Calculated properties

formula  symmetry  system  functional  remark  result  experiment
TiNb₁₅Co₁₆Ge₁₂Si₄  I-43m  -  revTPSS  -  calculated density 7.85 g/cm3; D(E_F) 0.33 per eV per atom  -
PbTa2N2Cl6  C2/m  -  r²SCAN+rVV10  -  K_0 31 GPa  -
Be₃CdPo₄  I-42m  -  r²SCAN  -  K_0 46 GPa  -
RhSn  P2₁3  -  r²SCAN  -  V/N 17.1 A^3/atom  volume 16.92 Å³/atom (diffraction)
Ta₆NbPdSe  P4/nmm  (001) facet  r²SCAN+rVV10  -  γ_surf 0.27 J m-2  -
ZrMnFe  Imma  (121) surface  r²SCAN  -  γ_surf 2.04 J m-2  -
Sc₃Hf₁₁C₁₃  P2/m  -  r²SCAN  -  calculated density 10.53 g/cm3; decomposition energy ΔE_d (compound minus competing phases) 8 meV per atom; cohesive energy per atom 7.70 eV atom⁻¹; D(E_F) 0.18 per eV per atom  -
YNb₃O₆  P6₃/mcm  -  r²SCAN, for its lowest face  -  surface energy 1.72 J m-2; Φ 2.87 eV  -
ordered Ga₀.₂₅Al₀.₇₅P  P6₃mc  -  the study of doping limits (r²SCAN, against HSE06's band edges)  -  p-type doping limit above the VBM -0.41 eV; n-type Fermi-level limit below E_C -0.64 eV; larger of the n-type and p-type doping limits -0.41 eV  -
Ti₆Ru₆OsAl  C2/m  (311) facet  r²SCAN  -  workfunction 4.61 eV  -
Nd₄CuAl₃O₁₂  P-1  -  r²SCAN  4f levels left out  calculated bandgap energy 1.51 eV  -
TaMnGe  P-62m  -  r²SCAN  -  shear modulus G 94 GPa; Young's modulus of elasticity 236 GPa  -